Calculations on the CuRu2Ti (110) surface in P4/mmm (film thickness 4.3 Å) with DFT (LDA) yield a calculated energy band gap of 0.00 eV.
Calculations on the ordered AlP0.5As0.5 (11-20) surface in R3m (film thickness 7.9 Å) with HSE06@PBE yield a calculated energy band gap of 1.96 eV.
With HSE06@PBE, we obtain for ordered In0.4Ga0.4Al0.2As0.4P0.6 in Cm a calculated energy band gap of 1.64 eV.
With HSE06@PBE, we obtain for the (11-20) surface of LiAlS2 in R3m (9.5 Å film) a calculated energy band gap of 3.19 eV.
With DFT (LDA), we obtain for an isolated sheet of TaSSe in R3m (number of layers: 3) a calculated energy band gap of 0.00 eV. As measured, bulk TaSSe (1T, P-3m1) has a band gap of 0 eV (a metal, no gap).
With DFT (LDA), we obtain for the (110) surface of MnAu4 in I4/m (13.7 Å film) a calculated energy band gap of 0.00 eV.
Calculations on the NbTa2C3 (001) surface in Immm (film thickness 19.0 Å) with RPBE yield a calculated energy band gap of 0.00 eV.
With DFT (LDA), we obtain for the ordered Sn0.5Ge0.5 (11-20) surface in R-3m (8.6 Å film with H-terminated surfaces) a calculated energy band gap of 0.43 eV.
With r2SCANh, we obtain for ordered Cd0.2Mg0.5Hg0.3S0.8Te0.1Se0.1 in Pm a calculated energy band gap of 1.33 eV.
Calculations on a (11-20)-cut slab of elemental antimony (Sb) (thickness ≈ 11 Å, As substituted for the outermost Sb) with DFT-PBE (remark: doubtful: the k-points may have missed a band edge, or a crossing of bands) yield a calculated energy band gap of 0.15 eV.
Calculations on a sheet of ZrSSe in P3m1 (5 layers) with DFT (LDA) yield a calculated energy band gap of 0.25 eV. As measured, bulk ZrSSe (alloy, P-3m1) has a band gap of 1.32 eV (optical absorption).
With DFT-PBEsol, we obtain for the ordered Sn0.5Ge0.5O2 (010) surface in Cmmm (film thickness 6.6 Å) a calculated energy band gap of 1.36 eV.
With DFT-PBE, we obtain for Ga2InSb3 in Cm (remark: doubtful: it relaxed to a cell whose proportions differ from the given one's by over 8%) a calculated energy band gap of 0.00 eV.
With HSEsol, we obtain for Cd2SeTe in P3m1 a calculated energy band gap of 0.91 eV.
Calculations on ordered Ge0.5Si0.5O2 in Cmmm with DFT (LDA) yield a calculated energy band gap of 2.53 eV.
With PBE0@PBE, we obtain for Ga3As2P in I-4m2 a calculated energy band gap of 2.28 eV.
Calculations on the rock-salt zinc monoxide (001) surface (film thickness 10.7 Å) with PBE0@PBE yield a calculated energy band gap of 3.27 eV. As measured, bulk ZnO (P63mc) has a band gap of 3.2 eV (300 K).
With DFT-PBEsol, we obtain for the (11-20) surface of Al2GaAs3 in P3m1 (6.0 Å film) a calculated energy band gap of 0.21 eV.
Calculations on the AlGaNP (010) surface in Cm (film thickness 3.5 Å) with HSE06@PBE yield a calculated energy band gap of 3.63 eV.
With DFT-PBE, we obtain for zinc-blende ZnS a calculated energy band gap of 2.01 eV. When it is measured, the band gap is 3.6 eV (sphalerite).
Calculations on Sc5Al2InN8 in Cmm2 with B3LYP yield a calculated energy band gap of 2.61 eV.
Calculations on Be2Na2O3 in P21/c with PBEsol+D3(BJ) yield a calculated energy band gap of 4.39 eV.
Calculations on K4Br3Cl in Pm-3m with DFT (LDA) yield a calculated energy band gap of 4.24 eV.
Calculations on ZrW2TaSe5S3 in Pm with r2SCAN+rVV10 yield a calculated energy band gap of 0.00 eV.